Benchmark for Ag2In2GeSe6 (Cc)

Volume. Calculations give 27.31 Å³/atom with DFT-HSE06, 26.95 Å³/atom with optB88-vdW, 26.17 Å³/atom with vdW-DF3-opt2, 27.47 Å³/atom with rVV10, 27.8 Å³/atom with DFT-PBE, 24.48 Å³/atom with DFT (LDA), 30.39 Å³/atom with vdW-DF2, 26.74 Å³/atom with r2SCAN0, 28.62 Å³/atom with BEEF-vdW, 25.74 Å³/atom with PBE+D3, 26.22 Å³/atom with revTPSS, 26.42 Å³/atom with rev-vdW-DF2, 27.23 Å³/atom with PBE0 and 25.55 Å³/atom with DFT-PBEsol. In the lab it is 25.76 Å³/atom (diffraction).

Band gap. Calculations give 0.24 eV with vdW-DF3-opt2, 0.20 eV with DFT (LDA), 0.82 eV with r2SCAN+D3, 0.15 eV with rVV10, 0.42 eV with DFT-PBE, 0.27 eV with DFT-PBEsol, 0.55 eV with revTPSS, 0.48 eV with revPBE+D3, 1.35 eV with HSE06, on the r2SCAN+rVV10 structure, 2.13 eV with PBE0, 0.85 eV with DFT-r2SCAN, 1.30 eV with HSEsol, 0.80 eV with r2SCAN with spin-orbit coupling, on the r2SCAN+rVV10 structure and 1.18 eV with LAK. Measurements give 1.59 eV (optical gap, single crystal, 200 K), 1.55 eV (optical gap, single crystal, 300 K) and 1.62 eV (100 K, optical absorption edge).